DFT-PBEsol gives TiWRuAg (P4mm) an elastic-constant Debye temperature TD of 326.0 K.
DFT-PBEsol gives hexagonal NiSe a density of states within about 0.2 eV of the Fermi energy of 0.619 states/eV per atom, an average electron speed at the Fermi level of 4.407 10⁵ m/s, a free-carrier plasma energy averaged over all directions of 5.338 eV, a free-carrier plasma energy in the ab plane of 4.780 eV, a free-carrier plasma energy in the c direction of 6.309 eV and a direction-averaged resistivity scaling figure of merit (ρ0λ) of 8.415 10⁻¹⁶ Ω m².
DFT-PBE gives β-brass (CuZn) (+2% biaxial strain in the (111) plane) a density of states within about 0.2 eV of the Fermi energy of 0.256 states/eV per atom, an average electron speed at the Fermi level of 13.20 10⁵ m/s, a free-carrier plasma energy averaged over all directions of 9.495 eV, a free-carrier plasma energy in the ab plane of 9.474 eV, a free-carrier plasma energy in the c direction of 9.537 eV and a direction-averaged resistivity scaling figure of merit (ρ0λ) of 7.399 10⁻¹⁶ Ω m².
DFT (LDA) predicts that half-Heusler LuPdSb (F-43m) has a VRH Poisson's ratio of 0.298, an aggregate compressional wave velocity VP of 4.216 km/s, a vt (polycrystal) of 2.262 km/s and an elastic-constant Debye temperature TD of 270.4 K.
DFT-PBEsol gives OsO2 (P42/mnm) an a-axis lattice constant of 4.454 Å, a c-axis lattice parameter of 3.181 Å, a crystallographic density Dx of 11.69 g/cc, a mean nearest-neighbour distance of 1.945 Å, a minimum distance from Os to its nearest neighbors of 1.945 Å and a maximum first-shell bond length around osmium of 1.995 Å. In the lab, it shows a = 4.51, c = 3.19 Å (tetragonal) and a density of 11.4 g/cm³ (tetragonal, 298 K).
SevenNet-0 (machine-learned potential) predicts that the zirconium ruthenium platinum silicide ZrRuPtSi2 (I-4m2) has a lowest ω_opt(Γ) (< 0 if imaginary) of 78.47 cm⁻¹.
DFT-PBE predicts that the lithium oxide Li2O (Fm-3m) has a bulk modulus of 80 GPa. In experiments on it, the bulk modulus is 75 GPa (antifluorite (alpha), powder XRD under pressure).
DFT-PBEsol predicts that ordered GaP0.75As0.25 (R3m) has a formation energy of -0.37 eV/atom.
EAM (force field) gives TiTaMo2 intermetallic (Fm-3m) (remark: without LO-TO splitting) a highest optical phonon frequency at Γ of 243 cm⁻¹.
DFT (LDA) gives MgAl2O4 spinel (Fd-3m) (-1.5% biaxial strain in the (001) plane) an electron effective mass m* of 0.38 m_e.
optB88-vdW gives Be (P6_3/mmc) a cell volume per atom of 7.9 A^3/atom. Experiment gives it a volume of 8.11 Å³/atom (diffraction).
DFT-PBE predicts that monteponite (CdO) (remark: without LO-TO splitting) has a highest optical phonon frequency at Γ of 235 cm⁻¹. Measurements on CdO (Fm-3m) find a highest zone-centre phonon of 262 cm⁻¹ (rocksalt, infrared measurements).